First-principles data

* NbNi₈, slab cut parallel to the (100) plane, approximately 11 Å thick, {110} in cubic notation: hybrid DFT (HSE06) magnetic moment 0.49 Bohr magnetons per atom
* FeTi₂Si₂ [P4/mbm]: hybrid DFT (HSE06) magnetic moment 0.40 Bohr magnetons per atom
* MnSnS3 [P21/m]: hybrid DFT (HSE06) magnetic moment 0.96 Bohr magnetons per atom
* Mn₃Sn₂ [R3̄m], (101̄1) slab, 4.5 Å thick film: DFT (r2SCAN) (remark: not the ground state) magnetic moment 2.36 Bohr magnetons per atom
* Zr₂VN₃ [Immm], (010) slab, 4.5 Å thick film: DFT (r2SCAN) magnetic moment 0.27 Bohr magnetons per atom
* YNiO3 [Pnma], (001) surface, 10.3 Å film: r²SCAN+rVV10 magnetic moment 0.20 Bohr magnetons per atom
* TiFeP [Pnma], (001) slab, 10.1 Å thick film: DFT (r2SCAN) (remark: doubtful) magnetic moment 0.28 Bohr magnetons per atom
* CaMnF6 [C2/m], (010) surface, 5.7 Å film: DFT-PBEsol magnetic moment 0.38 Bohr magnetons per atom
* GdPtSi, (110) film, about 7 Å thick, with Pd for the outermost Pt: HSEsol magnetic moment 2.43 Bohr magnetons per atom
* Cs₂IrCl₄Br₂ [I4/mmm], (100) slab, 7.4 Å thick film: hybrid DFT (HSE06) magnetic moment 0.11 Bohr magnetons per atom
* SmN (samarium nitride) [Fm3̄m]: HISS magnetic moment 2.50 Bohr magnetons per atom [lab value: net moment 0.0175 μB/atom (roughly, with spin and orbital parts nearly cancelling)]
* LaCrOSe₂ [C2/m], (010) slab, 7.7 Å thick film: r²SCAN+rVV10 magnetic moment 0.70 Bohr magnetons per atom
* RhNi₄ [I4/m]: hybrid DFT (HSE06) magnetic moment 0.84 Bohr magnetons per atom
* Ni2AuCu [I-4m2], (100) surface, 5.5 Å film: DFT (r2SCAN) (remark: doubtful) magnetic moment 0.37 Bohr magnetons per atom
* MoGeO4 [I41md]: DFT-PBEsol magnetic moment 0.26 Bohr magnetons per atom
* MnCoO4 [C2/m], sheet, 2 layers: rVV10 (remark: doubtful) magnetic moment 0.33 Bohr magnetons per atom
* MnAg₃Se₄ [I4̄2m], (100) slab, 5.8 Å thick film: AM05 magnetic moment 0.25 Bohr magnetons per atom
* V₃Se₄ [C2/m], (010) slab, 6.7 Å thick film: DFT-PBEsol (remark: not the ground state; doubtful) magnetic moment 0.29 Bohr magnetons per atom
* Mg3MnSn2Br18 [P-1]: DFT-PBEsol (remark: doubtful: it relaxed to a cell whose proportions differ from the given one's by over 8%) magnetic moment 0.12 Bohr magnetons per atom
* rhombohedral lanthanum ferrite: DFT-PBEsol magnetic moment 0.59 Bohr magnetons per atom [lab value: LaFeO3 (orthorhombic perovskite, Pnma): saturation moment per atom 0.0088 μB (single crystal, in a saturating field, weak ferromagnetic moment of canted antiferromagnet)]
* KRhF₆ [R3̄m], (112̄0) slab, 11.3 Å thick film: hybrid DFT (HSE06) magnetic moment 0.25 Bohr magnetons per atom
* Co₂Ni₃Cu₂ [Cm]: DFT-PBEsol magnetic moment 0.70 Bohr magnetons per atom
* Mn₂Co₃Al [Cmmm], (010) slab, 11.9 Å thick film: DFT-PBEsol magnetic moment 1.37 Bohr magnetons per atom
* MnFe₄ [R3̄m]: optPBE-vdW magnetic moment 1.83 Bohr magnetons per atom
* MnNiS₄ [C2/m]: vdW-DF-cx magnetic moment 0.40 Bohr magnetons per atom
* IrCoGe₂ [P4/mmm], (110) slab, 4.1 Å thick film: DFT (LDA) magnetic moment 0.21 Bohr magnetons per atom
* BaLu₂NiO₅ [Immm]: hybrid DFT (HSE06) magnetic moment 0.22 Bohr magnetons per atom
* FeCo₄Pd₂Pt₃ [Pmm2]: DFT-PBEsol magnetic moment 1.20 Bohr magnetons per atom
* NbMnAs [P-62m], (10-10) surface, 22.3 Å film: DFT-PBEsol (remark: not the ground state; doubtful) magnetic moment 0.44 Bohr magnetons per atom
* Co₂PtCu₂ [Immm], (110) slab, 4.2 Å thick film: DFT (r2SCAN) magnetic moment 0.83 Bohr magnetons per atom
* MnRh₂Al₃ [P4/mmm]: hybrid DFT (HSE06) magnetic moment 0.48 Bohr magnetons per atom
* SrIrRhO₆ [P312]: DFT-PBEsol magnetic moment 0.20 Bohr magnetons per atom